DFT results

compound; symmetry; system; method; remark; result; observed
YSc6InN8; C2/m; +2.4% uniaxial strain along [001], other dimensions held; SevenNet-0 (machine-learned potential); -; "E_strained − E_unstrained 6.180 meV/atom; tension-positive uniaxial stress 6.575 GPa"; -
ordered Hf0.6Zr0.4S0.6Se1.4; #156; (0001) plane strained biaxially by +1.5%, remaining dimensions unchanged; r²SCAN+D3(BJ); -; "E_strained − E_unstrained 5.145 meV/atom; mean in-plane stress σ∥ (positive = tensile) 2.194 GPa"; -
TaTi2; #156; -; PET-MAD-S 1.6 (machine-learned potential); -; "Hill shear modulus 38.28 GPa; aggregate Young's modulus Y (VRH) 103.9 GPa; second-order elastic constant C11 194.4 GPa; second-order elastic constant C12 80.11 GPa; second-order elastic constant C13 88.05 GPa; second-order elastic constant C33 192.9 GPa"; -
Ni2CoMn; #47; -2.4% uniaxial strain parallel to [100]; WC; -; "DOS within ~0.4 eV of EF 1.247 states/eV per atom; maximum local spin moment 2.702 μB"; -
GeBi2Ga2Te7; P-3m1; -; rVV10; -; "cell length a 4.311 angstrom; cell parameter along the c axis 23.63 angstrom; theoretical density 6.651 g/cc; ⟨dNN⟩ 2.995 angstrom"; -
ReWS4; #187; -; PBE; -; net spin moment 0.10 μB per atom; -
Ga4Sr; #139; -; r2SCAN; -; cell volume per atom 21.0 Å3/atom; volume 21.22 Å³/atom (120 K, diffraction)
ordered Mg0.5Cd0.5ZnSiO4; #5; -; r2SCAN; -; conduction-band effective mass 0.37 m0; -
Al2InN3; #156; in the unit cell of GaAl2N3; LDA (VWN); -; computed band gap Eg 1.59 eV; -
CuAu-ordered In0.5Ga0.5Sb; -; -; LAK; doubtful: it includes the strain energy of another functional's geometry; energy relative to the R-3m phase -382.8 meV/atom; -
anatase-type SnO2; I41/amd; -1% uniaxial strain along [110]; PET-OMat-S (machine-learned potential); -; "E_strained − E_unstrained 0.495 meV/atom; tension-positive uniaxial stress -1.067 GPa"; -
ordered Sn0.125Si0.875; #6; under biaxial strain of -1% in the (001) plane; PET-MAD-S 1.6 (machine-learned potential); -; cell volume per atom 21.5 Å3/atom; -